DFT results

CSi3Sn2 (space group P3m1) by DFT-LDA => volume 20 A^3/atom
C3SiTi2W2 (space group P-3m1) by r2SCAN meta-GGA => volume 12 A^3/atom
ordered CdS0.5Se0.5 (space group P4/mmm), Pmm2 starting configuration by PET-OMat-S (machine-learned potential) => volume 22 A^3/atom
Al4As7Ga3 (space group R3m), R3m ordered phase, 14% dissimilar pairs by DFT (PBE) => volume 24 A^3/atom
HfCoNiSi2 (space group I-4m2), -0.8% biaxial strain in the (001) plane by DFT (PBEsol) => volume 13 A^3/atom
GaInO3 (space group R-3), (0001) plane strained biaxially by -1% by DFT (PBE) => volume 11 A^3/atom [experimental value: unstrained GaInO3 (P63/mmc): volume 11.42 Å³/atom (diffraction)]
Au7Ag (space group Pmmm) by DFT (PBE) => volume 18 A^3/atom
ordered Hf0.75Zr0.25O2 (space group Pmm2), (100) plane strained biaxially by +1.5% by PET-OMAD-S+D3(BJ) (machine-learned potential) => volume 11 A^3/atom
NbW2Mo3C6 (space group P3m1), +4.5% uniaxial strain along [11-20] by DFT (PBE) => volume 11 A^3/atom
HfS2Se2Sn (space group P2/m), (100) plane strained biaxially by +1.5% by PET-OMat-S+D3(BJ) (machine-learned potential) => volume 24 A^3/atom
CdMg3O8Zn4 (space group Pm), under uniaxial strain of -1% in the [001] direction by DFT (PBEsol) => volume 12 A^3/atom
ordered GaP0.5As0.5 (space group Cm), under uniaxial strain of -0.8% in the [001] direction by MACE-MPA-0 (machine-learned potential) => volume 22 A^3/atom